L10 FeNi by SCAN -> calculated energy gap 0.00 eV
orthorhombic Li2Ga (010) surface (Cmcm), 18.7 Å film by LDA -> calculated energy gap 0.00 eV
rutile ZnF2 (110) surface (P42/mnm), 13.3 Å film by HSE06@PBE -> calculated energy gap 5.53 eV [measured: bulk ZnF2 (P42/mnm): band gap 7.0 eV]
1T-Sc2CCl2 (P-3m1) by LDA (VWN) -> calculated energy gap 0.71 eV
Li3Al2GaO6 (C2/m), (010) surface, 8.5 Å film by HSE06@PBE -> calculated energy gap 5.06 eV
CsI3 (Pnma) by HSE06@PBE -> calculated energy gap 2.70 eV [measured: band gap 1.79 eV (single crystal)]
orthorhombic SiO2 (Pna21) by HSE06@PBE -> calculated energy gap 7.44 eV [measured: SiO2 (phase not stated): band gap 9.0 eV (300 K)]
monoclinic ordered Sc0.6In0.4N (C2/m) by LAK -> calculated energy gap 1.82 eV
VO2(R), (100) facet, 13.7 Å film by HSE03 -> calculated energy gap 0.00 eV [measured: bulk VO2 (monoclinic): band gap 0.7 eV (semiconducting phase below 68 C)]
monoclinic IrPtSi2 (010) surface (P21/m), 5.4 Å film by r2SCAN -> calculated energy gap 0.00 eV
Pt2GeSi, (100) film, about 7 Å thick ({110} on the underlying tetragonal axes), with Ta for the outermost Ge by PW91 -> calculated energy gap 0.00 eV
WTiO4 (Imm2), (100) surface, 8.0 Å film by r2SCAN -> calculated energy gap 0.00 eV
monoclinic WMo2S3Se3 (Cm) by HSE06@PBE -> calculated energy gap 1.21 eV
zinc-blende GaN (F-43m) by HSE06@PBE -> calculated energy gap 3.01 eV [measured: band gap 3.28 eV (zincblende)]
Na2Li2AgCl3Br2 (Imm2) by PBE0 -> calculated energy gap 5.24 eV
orthorhombic BN (Fmm2), 2D sheet, 2 layers by HSE06@PBE -> calculated energy gap 5.44 eV [measured: BN (hexagonal, P63/mmc): band gap 5.9 eV (monolayer, 298 K, approximate value)]
orthorhombic ordered PbZr0.5Ti0.5O3 (010) surface (Amm2), 4.0 Å film by BLYP -> calculated energy gap 1.18 eV
trigonal ordered AlTe0.25Se0.375S0.375 (P3m1) by LDA -> calculated energy gap 0.56 eV
Fe2P-type Pd2Ge (10-10) surface, 17.4 Å film by PBEsol -> calculated energy gap 0.00 eV
ordered GaSe0.5S0.5, 2D sheet by HSE06 -> calculated energy gap 3.02 eV
zinc-blende ZnO (110) surface, 8.2 Å film by PBE0@PBE -> calculated energy gap 3.55 eV [measured: bulk ZnO (zinc blende, F-43m): band gap 3.27 eV]
Co, film, in (0001) orientation,, about 14 Å thick, with Fe for the outermost Co by PBE -> calculated energy gap 0.00 eV
vacancy-ordered double perovskite Rb2PdCl6 (111) surface, 17.1 Å film by PBEsol -> calculated energy gap 1.28 eV
monoclinic Al4GeO8 (C2/m) by r2SCAN -> calculated energy gap 4.40 eV
HgTe (F-43m), (110) surface, 11.5 Å film by HSE06 -> calculated energy gap 1.01 eV [measured: bulk HgTe (zincblende, F-43m): band gap 0.0 eV (298 K, zero-gap, direct)]
Cd2SSe (P3m1), (11-20) surface, 6.4 Å film by revPBE+D3(BJ) -> calculated energy gap 1.94 eV
trigonal Nb3VC2 (11-20) surface (P3m1), 4.6 Å film by r2SCAN -> calculated energy gap 0.00 eV
orthorhombic ordered Ga0.5Al0.5As (100) surface (Pmn21), 8.0 Å film by PBEsol -> calculated energy gap 0.98 eV
AlN (10-10) surface, 10.8 Å film by HSE06@PBE -> calculated energy gap 3.94 eV [measured: bulk AlN (adamantine, P63mc): band gap 6.2 eV (300 K)]
orthorhombic CsCNS (Pnma) by HSE06@PBE -> calculated energy gap 5.52 eV
YAs, (001) film, about 12 Å thick, with Lu for the outermost Y by PBE -> calculated energy gap 0.00 eV
β-Ga2O3 by optB88-vdW -> calculated energy gap 2.20 eV [measured: band gap 4.8 eV (β, 298 K)]